ordered Cd0.25Zn0.75S [R3m, #160], at 3 GPa by HSE -> theoretical lowest direct band-gap energy E_dir 2.795 eV [expt.: Cd0.25Zn0.75S (alloy, P63mc): band gap 3.2 eV (film, optical absorption)]
Li2CaI4 [C2/m, #12] by r²SCAN -> theoretical lowest direct band-gap energy E_dir 4.484 eV
wurtsalt ZnZrN2 [P3m1] by HSE -> theoretical lowest direct band-gap energy E_dir 3.856 eV
Sc2InGaO6 [P-3m1, #164] by HSE -> theoretical lowest direct band-gap energy E_dir 3.793 eV
ordered Sr0.75Ca0.25S [Pm-3m, #221] by r²SCAN -> theoretical lowest direct band-gap energy E_dir 2.888 eV
SrS [R3m] by GW (G₀W₀@r2SCAN) -> theoretical lowest direct band-gap energy E_dir 4.821 eV [expt.: SrS (phase not stated): smallest direct gap 4.83 eV (2 K, at X)]
Ga2Al2B3P7 [Imm2, #44] by LDA -> theoretical lowest direct band-gap energy E_dir 0.540 eV
Mg3Zn3S2Te3Se [Cm, #8], +2% uniaxial strain along [010] by GAM -> theoretical lowest direct band-gap energy E_dir 1.502 eV
SrClBr [P4/nmm, #129] by HSE -> theoretical lowest direct band-gap energy E_dir 5.719 eV
MgHfN2 [R-3m, #166], -1.5% uniaxial strain along [0001] by HSE -> theoretical lowest direct band-gap energy E_dir 3.159 eV
CsRbS [P4_2/mmc, #131] by LDA -> theoretical lowest direct band-gap energy E_dir 1.816 eV
zinc blende BeTe, +1% uniaxial strain along [001] by HSE -> theoretical lowest direct band-gap energy E_dir 4.470 eV [expt.: unstrained BeTe (F-43m): smallest direct gap 4.1 eV (298 K)]